Compound	Symmetry	System	Theory	V/N [Å^3/atom]	measured
FeMnSr₂O₅	Ima2, no. 46	-	r²SCAN+U	13.4	-
ScTe₂	Pa3̄, no. 205	-	PBE	30.1	-
stibivanite (VSb2O5)	C2/c	-	r²SCAN+U+rVV10	14.4	volume = 14.76 Å³/atom (diffraction)
Cs3Cu3Se4	Immm	no spin	r2SCAN	31.0	-
CoMnFeO4	Imma	-	r²SCAN+U	10.6	-
AuIr₂Ho₆	P6̄, no. 174	-	r2SCAN	24.2	-
NiCaO₃	P6₃22, no. 182	-	r2SCAN	12.2	-
ReZnN₂	P6₃/mmc, no. 194	-	r2SCAN	10.7	-